At the hybrid DFT (HSE06) level, the (100) surface of TaRh (Pmma) (6.8 Å film) (remark: doubtful: it includes the strain energy of another functional's geometry) shows an E$_{surf}$ of 2.62 J m-2.
According to PET-OMat-S (machine-learned potential), rhombohedral Al$_2$Mo$_5$ (R$\bar{3}$m) has a compression modulus of 186 GPa.
At the DFT (r2SCAN) level, a monoclinic InAl$_3$AsSb$_3$(010) slab (Cm) (6.5 Å thin film) shows a conduction band minimum below the vacuum level of 4.78 eV.
At the DFT (PBEsol) level, tetragonal WRu$_3$Al$_2$ (P4/mmm) shows a compression modulus of 246 GPa.
According to DFT (r2SCAN), a tetragonal WRu$_3$(100) slab (I4/mmm) (7.6 Å thin film) has an electron work function of 4.71 eV.
At the DFT (r2SCAN) level, Bi substituting for Ti in Mg2TiO4 (Pbam) (1 in 4) (remark: doubtful) shows a theoretical widest band gap in the vicinity of the Fermi level of 1.333 eV.
At the r2SCAN+SOC level, a neutral Zr-on-Hf antisite defect (Zr$_\text{Hf}$) in orthorhombic HfZrTi$_2$Si$_8$ (Pmm2) (48 atoms per supercell) shows an electronic DOS in a window of about ±0.4 eV centered on the Fermi energy of 0.255 states/eV per atom.
At the DFT (r2SCAN) level, a slab cut parallel to the (110) plane of intermetallic ErPd2Sn (about 9 Å thick, with Y for the outermost Er) shows a largest atomic spin magnetic moment of 2.840 μ_B.
According to SCAN+rVV10, a (100)-oriented slab of CsCdAs (film thickness ~9 Å, plane indexed on the ordered lattice) has a conduction band minimum below the vacuum level of 2.29 eV.
At the hybrid DFT (HSE06) level, hexagonal LaYNi$_4$Sn$_2$ (P$\bar{6}$m2) shows an electronic DOS in a window of about ±0.2 eV centered on the Fermi energy of 0.521 states/eV per atom.
According to RPA@r2SCAN, triclinic ordered BeAl0.5Ga0.5SiN3 (P1) has an enthalpy of mixing ΔH$_{mix}$ from the Cc end members BeAlSiN$_3$ and BeGaSiN$_3$ of 0.822 meV atom⁻¹.
According to PET-OMAD-S (machine-learned potential), rhombohedral Cd$_4$ZnSTe$_4$ (R3m) has a second-order elastic constant C$_{44}$ of 13.12 GPa, a Hill-averaged Poisson ratio of 0.344, a polycrystalline longitudinal sound velocity of 3.371 km s⁻¹, a transverse sound velocity v$_t$ of the polycrystalline aggregate of 1.644 km s⁻¹ and an elastic Debye temperature θ$_D$ of 175.1 K.
According to DFT (r2SCAN), MgHfTiAg (Cmm2) has an elastic Debye temperature θ$_D$ of 308.4 K.
According to DFT (r2SCAN), an orthorhombic Zr$_6$IrCu$_5$(010) slab (Cmmm) (13.6 Å thin film) has an average nearest-neighbor distance ⟨d$_{NN}$⟩ of 2.691 angstrom, a slab thickness d between the centres of the outermost atoms of 11.68 angstrom and a min. internuclear distance of 2.670 angstrom.
At the PET-OMat-S (machine-learned potential) level, a neutral Gd-on-Fe antisite in GdFe2B2 (I4/mmm) (25-atom cell, from the pure elements) shows an E$_{form}$ of 4.42 eV.
At the TASK level, a trigonal KNaGe$_2$As$_2$(11$\bar{2}$0) slab (P3m1) (3.8 Å thin film) shows an ionisation energy of 3.06 eV.
At the GW (G0W0@r2SCAN) level, substitutional P on the S site (P$_\text{S}$) in orthorhombic GaSF (Pnnm) (on 1 of 8 sublattice sites) shows a theoretical widest band gap in the vicinity of the Fermi level of 2.809 eV and a theoretical energy gap between occupied and unoccupied states of 2.809 eV.
At the PBEsol+DMFT level, a trigonal SrNi$_2$F$_6$(11$\bar{2}$0) slab (P$\bar{3}$1m) (10.4 Å thin film) shows a largest screened d-shell local moment in the paramagnetic phase of 1.934 μ_B and a largest equal-time local magnetic moment of any d shell of 1.950 μ_B.
Experiment gives PdTe (P63/mmc) a band gap of 0 eV (a metal, no gap). At the vdW-DF3-opt1 level, kotulskite (PdTe) (P63/mmc) shows a theoretical energy band gap of 0.00 eV.
According to DFT (PBEsol), a monoclinic Fe$_2$Pt$_2$Pd$_5$(010) slab (C2/m) (3.8 Å thin film) has a magnetic moment of 0.99 μB/atom.
According to r2SCAN+rVV10, a neutral Co-on-Al antisite defect (Co$_\text{Al}$) in hexagonal Hf$_3$RhCoCuAl$_3$ (P$\bar{6}$) (27 atoms per supercell) (remark: doubtful: the cells may be in different spin or electronic states, so their differences needn't come from the stated change) has a cell spin magnetic moment of 2.807 μ_B.
According to DFT (r2SCAN), rhombohedral Ti$_2$Mo$_5$ (R$\bar{3}$m) has an electronic DOS in a window of about ±0.2 eV centered on the Fermi energy of 0.763 states/eV per atom.
According to r2SCAN+rVV10, monoclinic RhTaO$_4$ (P2/c) has a theoretical widest band gap in the vicinity of the Fermi level of 0.986 eV and a theoretical energy gap between occupied and unoccupied states of 0.986 eV.
At the TASK level, Sc2InGa2N5 (C2/m) shows a harmonic average of the effective mass of holes over crystal directions of 0.672 m_0.